First-principles data

Sc2O3 (space group R3m), +2.4% uniaxial strain along [11-20] / GGA-PBEsol / avg. transverse strain εT -0.957 %
AuAgSn2 (space group No. 187) / GGA-PBE / V/N 23.9 Å3/atom
ordered Cd0.5Hg0.5Se (space group No. 115), under biaxial strain of -0.5% in the (001) plane / SevenNet-l3i5+D3(BJ) (machine-learned potential) (remark: without LO-TO splitting) / maximum zone-center phonon frequency (no LO-TO splitting) 182 cm^-1
Ni3Cu3Sn2 (space group No. 6) / PET-OMat-S (machine-learned potential) / compression modulus 137 GPa
NbW5 (space group No. 65), P = 3 GPa / GGA-PBE / average DOS within approximately ±0.2 eV of the Fermi level 0.412 states/eV per atom
Sr2H3I (space group No. 164), +2% uniaxial strain parallel to [1-100] / PET-OMat-S (machine-learned potential) / elastic strain energy 0.938 meV per atom / axial stress under uniaxial loading (tensile positive) 0.979 GPa
Ag2CuSn (space group No. 31) / GGA-PBE / V/N 18.1 Å3/atom
ordered Sn0.125Si0.875 (space group No. 215) / GGA-PBEsol / isotropic shear modulus μ (Hill approximation) 52.25 GPa / polycrystalline Young's modulus (Hill) 129.8 GPa / c11 136.7 GPa / c12 57.41 GPa / c44 62.86 GPa / Voigt-Reuss-Hill Poisson ratio ν_VRH 0.242
Zr2TiC (space group No. 194), under biaxial strain of +1.6% in the (0001) plane / GGA-PBEsol / lattice parameter a 3.270 Å / lattice constant c 14.89 Å / ρ_calc 5.835 g/cm^3 / mean nearest-neighbor separation 2.488 Å / distance from zirconium to the closest atom in its first coordination shell 2.294 Å / maximum first-shell bond length around zirconium 2.294 Å
VTa2NbC4 (space group Pmm2), -2.25% uniaxial strain along [100], other dimensions held / r²SCAN / elastic strain energy 10.77 meV per atom / axial stress under uniaxial loading (tensile positive) -14.10 GPa
potassium nitrate (KNO3) (space group No. 160), under uniaxial strain of +3% in the [1-100] direction, other dimensions fixed / GGA-PBE / frequency of the lowest Γ-point optical mode (negative values denote imaginary frequencies) 55.11 cm^-1 / one-third of the trace of the high-frequency dielectric tensor 2.102 / long-wavelength index of refraction (isotropic average) 1.450 [experiment: unstrained KNO3 (Pnma): refractive index 1.335 (at 589 nm, lower of two listed indices)]
Mn3Al (space group No. 225) / WC (remark: not the ground state) / average DOS within approximately ±0.2 eV of the Fermi level 1.435 states/eV per atom / mean Fermi speed 1.621 10⁵ m/s / near-EF spin polarization 26.68 % / highest spin moment of any atom 0.802 Bohr magnetons
fluorite-type lutetium dihydride (space group No. 225) / r²SCAN+D3(BJ) / average DOS within approximately ±0.2 eV of the Fermi level 0.180 states/eV per atom / mean Fermi speed 7.699 10⁵ m/s
silicon dioxide (SiO2) (space group No. 182) / PBE0 / computed Eg (direct) 8.051 eV [experiment: SiO2 (P42/mnm): optical gap 8.75 eV (single crystal, 290 K, optical absorption threshold)]
Co3Ni4Cu (space group No. 156) / MACE-MPA-0 (machine-learned potential) / V/N 11.1 Å3/atom
magnesium silicon nitride (MgSiN2) (space group No. 156), using the MgGeN2 cell parameters / HSE / computed Eg (direct) 2.086 eV [experiment: MgSiN2 (Pna21): smallest direct gap 6.35 eV (film, optical transmittance)]
CsCuVF6 (space group No. 15) / PBE+U / lattice parameter a 10.31 Å / lattice parameter b 10.77 Å / lattice constant c 7.242 Å / β (conventional cell) 131.8 °
Fe6Co (space group No. 12), under biaxial strain of -0.8% in the (001) plane / GGA-PBE / maximum first-shell bond length around iron 2.480 Å / ε⊥ (normal to the (001) plane) 0.615 %
ordered Ga0.5Al0.5BAs2 (space group No. 25) / rVV10 / V/N 22.8 Å3/atom
ordered Ga0.2Al0.8As (space group No. 44) / MACE-MPA-0 (machine-learned potential) / V/N 23.4 Å3/atom
NaZnHBr2 (space group No. 47) / WC / computed Eg (direct) 2.346 eV
titanium (Ti) (space group No. 229), P = 2 GPa / EAM (force field) / V/N 17.5 Å3/atom [experiment: Ti (Im-3m) at ambient pressure: volume 17.68 Å³/atom (298 K, diffraction)]
rock salt aluminum nitride / GGA-PBEsol / lattice parameter a 4.045 Å / ρ_calc 4.114 g/cm^3 / mean nearest-neighbor separation 2.022 Å / smallest separation between any aluminum atom and another atom 2.022 Å [experiment: a = 4.04 Å (rocksalt); AlN (hexagonal, P63mc): density 3.26 g/cm³ (theoretical)]
La2AgZn (space group No. 123) / PET-OMat-S (machine-learned potential) / isotropic shear modulus μ (Hill approximation) 21.23 GPa / polycrystalline Young's modulus (Hill) 55.09 GPa / c11 71.89 GPa / c12 38.55 GPa / c13 34.63 GPa / c33 54.04 GPa